Calculated properties

At the r2SCAN meta-GGA level, SrMg₂Pb (P4/mmm) shows an average volume per atom of 30.4 A^3/atom.
According to PET-OMat-S (machine-learned potential), SnSi₅Ge₆ (Pm) (+1.8% shear, axes [010] and [100]) has a strain energy E_s of 1.145 meV atom⁻¹ and a shearing stress (τ) of 0.879 GPa.
According to DFT-LDA, Na₂H₂OS (Pm) has a computed electronic band gap of 2.83 eV.
According to optB88-vdW, Ca5ZnO6 (P-6m2) has an electron band mass of 0.52 m0.
At the WC level, cubic perovskite barium metatitanate (+3.6% shear, axes [001] and [110]) (remark: doubtful) shows a m_h* (harmonic average over directions) of 1.124 m0.
At the PET-OMat-S (machine-learned potential) level, scandium orthoniobate (Cmmm) (ε_[010] = -1.5%, uniaxial) shows an average volume per atom of 12.2 A^3/atom.
According to DFT (PBE), SiWO₅ (I4mm) has an average volume per atom of 15.0 A^3/atom.
At the MACE-MPA-0 (machine-learned potential) level, GdZnTl (P63/mmc) (remark: without LO-TO splitting) shows a highest Γ-point phonon frequency of 164 1/cm.
At the PBE+D3(BJ) level, Mo₂Se₃Te (P3m1) shows an electron band mass of 0.51 m0.
According to MACE-MPA-0 (machine-learned potential), hcp Hf (P63/mmc) has a frequency of the lowest Γ-point optical mode (negative values denote imaginary frequencies) of 58.38 1/cm.
As measured, Nb2C (P-3m1) has a = 3.122, c = 4.964 Å (Mo2C type) and a density of 7.85 g/cm³ (Mo2C type, x-ray). According to DFT (PBE), Nb2C (P-3m1) has an a-axis length of 3.135 Å, a lattice parameter c of 4.986 Å, a density ρ of 7.739 g cm⁻³ and an average nearest-neighbor distance of 2.197 Å.
Experiment gives ZrO2 (Pca21) a volume of 11.28 Å³/atom (diffraction). At the rigid-ion Morse (force field) level, zirconium(IV) oxide (Pca2₁) shows an average volume per atom of 11.4 A^3/atom.
As measured, unstrained Se (trigonal, P3121) has a hole mass of 1.4 m_e (density-of-states). According to PBE+D3(BJ), Se (P3121) (+2% uniaxial strain along [11-20], other dimensions held) has a m_h* (harmonic average over directions) of 0.233 m0, a strain energy E_s of 0.868 meV atom⁻¹ and an axial stress under uniaxial loading (tensile positive) of 0.637 GPa.
At the SevenNet-0 (machine-learned potential) level, Nb₂AgCu₃ (P3m1) shows a frequency of the lowest Γ-point optical mode (negative values denote imaginary frequencies) of 43.69 1/cm.
At the DFT-LDA level, ZrAg (Pm3̄m) shows a heat of formation of -0.03 eV per atom.
At the MACE-MPA-0 (machine-learned potential) level, Fe₂CoNi₂ (I4mm) shows a heat of formation of 0.01 eV per atom.
Measurements on CdTe (P63mc) find a band gap of 1.47 eV (film, UV-Vis absorption). According to PBEsol+D3(BJ), hexagonal cadmium(II) telluride (P6₃mc) has a computed electronic band gap of 0.91 eV.
At the r2SCAN meta-GGA level, Ga₂AsN (P4̄m2) shows an average volume per atom of 16.4 A^3/atom.
At the DFT (PBEsol) level, Rb₂CsScF₆ (I4/m) shows an electron band mass of 0.51 m0.
At the PW91 level, Ni₄GeSi₃ (Pm) ((001) biaxial strain, ε = -3%) shows a computed electronic band gap of 0.00 eV.
At the PET-OMAD-S (machine-learned potential) level, Al₂NP (R3m) (ε_[11̄00] = +0.5%, uniaxial) (remark: without LO-TO splitting) shows a highest Γ-point phonon frequency of 645 1/cm.
According to DFT-LDA, Li₄BaMgSi₂ (Pmm2) ((100) biaxial strain, ε = -2.4%) has an average volume per atom of 19.2 A^3/atom.
At the optB88-vdW level, Ag (Fm-3m) (at 4 GPa) shows a DOS near E_F (about ±0.2 eV) of 0.267 states/eV per atom and a mean Fermi speed of 14.27 10⁵ m/s.
At the DFT (PBEsol) level, Cu₃In₂AlO₆ (C2/m) ((001) biaxial strain, ε = +2%) shows a longest Al bond length in the first coordination shell of 2.034 Å and an out-of-plane strain normal to (001) of -1.889 %.
At the DFT (PBEsol) level, manganese monotelluride (P6₃/mmc) (+2.25% shear, axes [0001] and [11̄00]) (remark: doubtful) shows a DOS near E_F (about ±0.2 eV) of 0.351 states/eV per atom.
According to DFT (PBEsol), Na₆CdBr₈ (Fm3̄m) (keeping the Na₆CdCl₈ lattice) has a static relative permittivity of 5.4.
At the LDA+SOC level, Ca₇La (P6̄m2) ((0001) biaxial strain, ε = -2%) shows a computed electronic band gap of 0.00 eV.
At the PET-OMat-S (machine-learned potential) level, BaMg₂Bi₂ (P3̄m1) shows a bulk modulus K of 32 GPa.
At the HSE06@PBE level, a freestanding sheet of Pt₄Tl₂Bi₃Cl₃ shows a computed min. direct gap of 2.106 eV.
At the TPSS level, TiSnS₄ (P3̄m1) (ε_biax = +2.4% in the (0001) plane, all other strains zero) shows a computed electronic band gap of 0.37 eV.
At the DFT (PBEsol) level, PtNiSi₂ (Pmn2₁) (under an applied pressure of 12 GPa) shows an a-axis length of 3.438 Å, a unit-cell parameter b of 5.243 Å, a lattice parameter c of 5.631 Å, a density ρ of 10.14 g cm⁻³, an average nearest-neighbor distance of 2.306 Å and a shortest Si–X distance (X in the first shell) of 2.301 Å.
At the PET-MAD-S 1.6 (machine-learned potential) level, Zn5S4Te (I-4m2) shows a heat of formation of -0.90 eV per atom.